Calculated properties

Q: What does PET-OMAD-S+D3(BJ) (machine-learned potential) give for CdSnBr6 (space group R3, No. 146)?
A: The min. optical phonon freq. at Γ (imag. as negative) is 44.81 cm-1.

Q: What does r2SCAN+rVV10 give for ordered GeS0.5Se0.5 (space group Amm2, No. 38)?
A: The heat of formation is -0.2 eV/atom.

Q: What does AM05 give for rock-salt NiH?
A: The K0 is 219 GPa.
In the lab, it shows a bulk modulus of 191 GPa (gamma2, fcc metal lattice with octahedral H (rocksalt), powder, 300 K, x-ray diffraction equation of state).

Q: What does revPBE+D3(BJ) give for ZnSe2 (space group P-3m1, No. 164)?
A: The volume is 19 Å^3/atom.

Q: What does r²SCAN give for La3PbVO8 (space group Cmcm, No. 63)?
A: The magnetization M is 0.0 μB per atom.

Task: estimate the GGA-PBEsol result for Sr2HfPbO6 (space group I4/m, No. 87) (remark: doubtful).
Answer: hole effective mass mh* harmonically averaged over directions 1.380 m0

Q: What does MACE-MPA-0 (machine-learned potential) give for NaLiNi4O6 (space group P-3m1, No. 164) (remark: without LO-TO splitting)?
A: The highest-frequency Γ mode without LO–TO splitting is 440 cm-1.

Task: estimate the HSE result for a sheet of CdF2 (+1% biaxial strain in its plane).
Answer: ionization potential 10.2 eV

Task: estimate the TPSS result for ordered TlCl0.8I0.2 (space group P4/mmm, No. 123).
Answer: hole effective mass mh* harmonically averaged over directions 0.784 m0

Q: What does PET-MAD-S 1.6 (machine-learned potential) give for PF4Br (space group P4/nmm, No. 129) (remark: without LO-TO splitting)?
A: The highest-frequency Γ mode without LO–TO splitting is 1130 cm-1.

Q: What does MACE-MPA-0 (machine-learned potential) give for MnCoF4 (space group Cmm2, No. 35) (ε_[010] = -1.6%, uniaxial)?
A: The E_strain is 1.443 meV atom⁻¹ and the uniaxial stress (+ tensile, − compressive) is -2.191 GPa.

Task: estimate the GGA-PBEsol result for PtPb4 (space group P4/nbm) (-2.25% biaxial strain in the (100) plane).
Answer: c-axis length 5.751 Å, density 13.11 g cm⁻³, mean nearest-neighbour (NN) spacing 2.875 Å, minimum distance from Pb to its nearest neighbors 2.875 Å, longest Pb–neighbour distance in the first coordination sphere 3.739 Å and out-of-plane strain normal to (100) 2.414 %
Experimentally, unstrained PtPb4 (P4/nbm) has a = 6.666, c = 5.978 Å (powder X-ray diffraction).

Task: estimate the GGA-PBEsol result for CaCdPt5Zn5 (space group P3m1, No. 156).
Answer: volume 17 Å^3/atom

Task: estimate the vdW-DF-cx result for TiSiC2 (space group P63mc, No. 186).
Answer: volume 12 Å^3/atom

Q: What does HSE give for Pb3SnS2Te2 (space group P4/mmm)?
A: The calculated E_gap is 0.2 eV.

Q: What does GGA-PBEsol give for Cd2Al3InSe8 (space group C2, No. 5)?
A: The volume is 26 Å^3/atom.

Task: estimate the r²SCAN result for PbB2CGe (space group Ima2) (at 12 GPa).
Answer: DOS near EF (about ±0.2 eV) 0.126 states/eV per atom

Task: estimate the GGA-PBE result for Fe6GaBi (space group P-6m2, No. 187) (non-spin-polarized).
Answer: volume 13 Å^3/atom

Task: estimate the MACE-MPA-0 (machine-learned potential) result for MgCdZn2O4 (space group Pmm2, No. 25) (biaxially strained by -2% in the (100) plane).
Answer: volume 13 Å^3/atom

Q: What does HSE06@PBE give for stishovite (SiO2) (space group P42/mnm) (at 2 GPa)?
A: The calculated direct gap Eg,dir is 7.631 eV.
As measured, SiO2 (P42/mnm) at ambient pressure has an optical gap of 8.75 eV (single crystal, 290 K, optical absorption threshold).

Q: What does GGA-PBEsol give for Pt3PdSi2 (space group Amm2, No. 38) (biaxially strained by -2% in the (010) plane)?
A: The volume is 14 Å^3/atom.

Task: estimate the MACE-MPA-0 (machine-learned potential) result for RuCoCdAl (space group P4mm, No. 99) (remark: without LO-TO splitting).
Answer: highest-frequency Γ mode without LO–TO splitting 246 cm-1

Task: estimate the GGA-PBEsol result for GeSiCSn (space group Pmm2, No. 25) (pressure: 15 GPa).
Answer: DOS near EF (about ±0.2 eV) 0.228 states/eV per atom and average Fermi velocity 9.026 10⁵ m/s

Task: estimate the GGA-PBE result for Al2CS (space group R3m, No. 160) (biaxially strained by -3.6% in the (0001) plane).
Answer: volume 15 Å^3/atom